| crystal | symmetry | system | functional | remark | result | experiment |
|---|---|---|---|---|---|---|
| MgCaBa | P4/nmm | - | r²SCAN+SOC | - | energy of formation 0.0 eV/atom | - |
| MnLuNO | P4/mmm | - | DFT-HSE06 | not the ground state; doubtful | calculated band gap 0.5 eV | - |
| YLiS₂ | P3̄m1 | - | DFT-r2SCAN | - | volume 21 Å³/atom | - |
| scheelite-type ScVO4 | I41/a | +1% biaxial strain in the (110) plane | DFT-PBEsol | - | volume 10 Å³/atom | unstrained ScVO4 (I41/amd): volume 11.72 Å³/atom (diffraction) |
| ZnPdLa₂As₂O₂ | P4̄m2 | - | MACE-MPA-0 (machine-learned potential) | without LO-TO splitting | top optical phonon 398 cm-1 | - |
| InCu₄Sc | F4̄3m | - | PET-OMAD-S (machine-learned potential) | - | energy of formation -0.3 eV/atom | - |
| Sn₂TiSe₆ | C2/m | - | HISS | - | calculated band gap 0.7 eV | - |
| Hg₄Cd₂STe₅ | P3m1 | uniaxial [11̄00] strain of +0.5% | PET-MAD-S 1.6 (machine-learned potential) | without LO-TO splitting | top optical phonon 255 cm-1 | - |
| SrIr5 | P6/mmm | - | DFT-HSE06 | - | volume 18 Å³/atom | - |
| Ag2MnInO4 | C2/m | - | DFT (LDA) | - | calculated band gap 0.0 eV | - |
| Ga₂InCa | Cmcm | - | DFT-HSE06 | doubtful: it includes the strain energy of another functional's geometry | energy of formation -0.3 eV/atom | - |
| ordered CaZn₀.₅Cd₀.₅Si | C2/m | - | vdW-DF-C09 | - | density of states within about 0.4 eV of the Fermi level 0.247 states/eV per atom | - |
| ordered In₀.₅Sc₀.₂₅Ga₀.₂₅N | R3m | - | PET-OMAD-S+D3(BJ) (machine-learned potential) | - | energy of formation -0.6 eV/atom | - |
| ZnAg₂Ca₃ | Cmmm | - | DFT-PBEsol | - | longitudinal speed of sound in a polycrystal 3.650 km/s; transverse speed of sound in a polycrystal 1.856 km/s; elastic Debye temperature 214.9 K | - |
| InFeMn₂ | F4̄3m | using the Mn₂FeAl cell parameters | DFT-PBEsol | doubtful | density of states within about 0.2 eV of the Fermi level 0.985 states/eV per atom; mean Fermi velocity 1.534 10⁵ m/s; spin polarisation near the Fermi level 78.21 %; largest spin moment on one atom 2.367 μB | - |
| ZnBeGe₂Sb₃P | P1 | - | PET-OMat-S (machine-learned potential) | without LO-TO splitting | top optical phonon 525 cm-1 | - |
| ZrGe₂O₆ | P3̄1m | - | OFR2 | doubtful | mean electron mass 0.85 m_e | - |
| B₅Bi₂As₂Sb | R3m | - | HISS | - | volume 17 Å³/atom | - |
| Al₂CuIr | Cmme | - | DFT (LDA) | doubtful: it includes the strain energy of another functional's geometry | energy of formation -0.7 eV/atom | - |
| Al₃CuCa₃Si₂ | P6̄2m | - | SCAN | - | volume 20 Å³/atom | - |
| LaZnAl | P-6m2 | - | DFT-r2SCAN | - | volume 24 Å³/atom | - |
| PbGa₂Br₆ | R3 | -4.5% equibiaxial strain in (0001) | SevenNet-0+D3(BJ) (machine-learned potential) | without LO-TO splitting | top optical phonon 267 cm-1 | - |
| Pd₂NbHf₃ | P4mm | - | PET-OMat-S (machine-learned potential) | - | bulk modulus 139 GPa | - |
| WGeSi | C2/c | - | HISS | - | calculated band gap 0.0 eV | - |
| Ti6PtSn | Pm-3 | - | DFT-HSE06 | - | density of states within about 0.2 eV of the Fermi level 0.387 states/eV per atom | - |
| CsKZn2P2 | P-3m1 | - | PET-OMat-S (machine-learned potential) | - | lowest optical phonon at the zone centre (negative if imaginary) 44.16 cm⁻¹ | - |
| In2AlN3 | P-3m1 | +0.8% biaxial strain in the (0001) plane | DFT-PBEsol | without LO-TO splitting | top optical phonon 594 cm-1 | - |
| AuAg₂Li₃F₆ | C2/m | - | DFT-r2SCAN | without LO-TO splitting | top optical phonon 519 cm-1 | - |
| As₂OSeS | P1 | - | DFT-PBEsol | - | lowest optical phonon at the zone centre (negative if imaginary) 44.92 cm⁻¹ | - |
| YBa₂SbO₆ | R3̄ | - | PBEsol0 | - | calculated smallest direct gap 6.433 eV | - |
| Ag₂SrS₂ | I4₁/amd | uniaxial [110] strain of -2% | PET-OMat-S (machine-learned potential) | without LO-TO splitting | top optical phonon 328 cm-1 | - |
| TiAu₂Se₃ | Imm2 | - | DFT-r2SCAN | doubtful | mean electronic relative permittivity 15.09; long-wavelength refractive index (mean over directions) 3.885 | - |